First-principles data

With vdW-DF-cx, we obtain for rock-salt barium sulphide a formation energy of -2.42 eV per atom. In the lab, BaS (Fm-3m) shows a formation enthalpy of -459 kJ/mol (298 K, thermochemical tables).

With PBEsol, we obtain for TiTa2N3 (I4/mmm) a formation energy of -1.39 eV per atom.

With LDA, we obtain for Ga2Se2Te (R3m, rhombohedral) a formation energy of -0.35 eV per atom.

Calculations on LiMgSn (P63/mmc, hexagonal) with PBEsol yield a formation energy of -0.27 eV per atom.

Calculations on Li2InAlTe4 (I-4, tetragonal) with PBEsol yield a formation energy of -0.62 eV per atom.

With PET-MAD-S 1.6 (machine-learned potential), we obtain for Mg2TlZn (F-43m) a formation energy of 0.11 eV per atom.

Calculations on Co2PtNiSi4 (Pm, monoclinic) with PBE yield a formation energy of -0.58 eV per atom.

Calculations on Ti3Mo5CN7 (Cm, monoclinic) with revTPSS (remark: doubtful: it includes the strain energy of another functional's geometry) yield a formation energy of -0.84 eV per atom.

With PBE, we obtain for NaInSTe (Pmm2, orthorhombic) a formation energy of -0.52 eV per atom.

Calculations on B3Al2Sb5 (C2, monoclinic) with r2SCAN yield a formation energy of 0.19 eV per atom.

With PET-OMat-S (machine-learned potential), we obtain for InCuNiSn (Pmm2, orthorhombic) a formation energy of 0.02 eV per atom.

With MACE-MPA-0 (machine-learned potential), we obtain for NbTi3O8 (C222) a formation energy of -3.06 eV per atom.

Calculations on SnNbH4 (R-3m, rhombohedral) with PBE (remark: doubtful: it includes the strain energy of another functional's geometry) yield a formation energy of 0.21 eV per atom.

Calculations on DyMn3Rh3As4 (Amm2, orthorhombic) with PBE yield a formation energy of -0.47 eV per atom.

Calculations on NaFeSn2O6 (C2/c, monoclinic) (FM ordering) with PBE (remark: doubtful: it includes the strain energy of another functional's geometry) yield a formation energy of -1.35 eV per atom.

With SCAN, we obtain for L12 MgAg3 (remark: doubtful: it includes the strain energy of another functional's geometry) a formation energy of -0.15 eV per atom.